Calculated properties

| Compound | Space group | Case | experiment | Method | Volume [Å³/atom] |
|---|---|---|---|---|---|
| orthorhombic C₂₆H₁₈N₄Ni | Cmc2₁, #36 | under 1 GPa | C26H18N4Ni (Cmc21) at ambient pressure: volume 9.38 Å³/atom (150 K, diffraction) | rVV10 | 9 |
| In5AlNAs5 | Cm | - | - | r²SCAN | 25 |
| rhombohedral mercury(II) iodide (HgI₂) | R3̄m, #166 | - | HgI2 (P42/nmc): volume 39.46 Å³/atom (diffraction) | HSE06+D3(BJ) | 34 |
| tetragonal barium molybdate (BaMoO₄) | I4₁/a, #88 | under 16 GPa | - | PET-MAD-S 1.6 (machine-learned potential) | 14 |
| rhombohedral N₇Nb₂Ti₃V₂ | R3m, #160 | - | - | GFN1-xTB (tight binding) | 8 |
| orthorhombic B₃MoV | Cmcm, #63 | - | - | r²SCAN | 9 |
| monoclinic CaGe₂O₇Ti | C2, #5 | under biaxial strain of +0.5% in the (001) plane | - | r²SCAN | 13 |
| SrPbV2O8 | P-3 | - | - | GGA-PBEsol | 16 |
| orthorhombic Ag₃Cu₄Pt | Pmm2, #25 | under biaxial strain of +1% in the (100) plane | - | EAM (force field) | 14 |
| tetragonal N₄Na₂TiW | I4̄, #82 | - | - | MACE-MPA-0 (machine-learned potential) | 15 |
| Rb3AsS4 | I-43m | - | - | HSE | 33 |
| tetragonal GeN₈PbSi₄ | I4̄, #82 | - | - | PET-OMat-S (machine-learned potential) | 11 |